Task: estimate the SOGGA11 result for monoclinic Ti2MoZr6N3 (C2/m, No. 12).
Answer: DOS within ~0.4 eV of EF 0.746 states/eV per atom

As measured, Sr2PbO4 (Pbam) has an optical gap of 1.75 eV (roughly, at room temperature, by diffuse reflectance, on a powder).
Q: What does RS-DDH+SOC give for tetragonal Sr2PbO4 (strontium orthoplumbate) (I4/mmm, No. 139)?
A: The calculated smallest valence-to-conduction band gap at the same k-point is 3.799 eV.

Task: estimate the PBEsol result for tetragonal AgScSe2 (I-42d, No. 122) (on the lattice of AgInSe2).
Answer: wavenumber of the lowest-lying optical phonon at the Brillouin zone centre (negative if imaginary) 25.18 cm-1

Task: estimate the HSE06 result for BSi2As (I-42d) (+0.75% biaxial strain in the (001) plane).
Answer: calculated band gap 0.64 eV

Q: What does N12 give for tetragonal KNa4CuO2Se (P4/mmm, No. 123) (+3% uniaxial strain along [001])?
A: The wavenumber of the lowest-lying optical phonon at the Brillouin zone centre (negative if imaginary) is -122.2 cm-1, the average high-frequency dielectric constant is 3.505 and the isotropically averaged refractive index n(λ → ∞) is 1.872.

Task: estimate the PBEsol result for TaTiW (Imma).
Answer: resistivity ρ at 300 K 39.0 μΩ-cm

Task: estimate the r²SCAN result for BaTa2O6 (P-31m) (+0.8% biaxial strain in the (0001) plane) (remark: without LO-TO splitting).
Answer: ω_max(Γ) 766 cm-1

Task: estimate the r²SCAN result for La2Pd4Pt3AuAg2 (Pm).
Answer: average distance from Pt to its 6 nearest neighbors 2.703 Å and average distance from Au to its 6 nearest neighbors 2.718 Å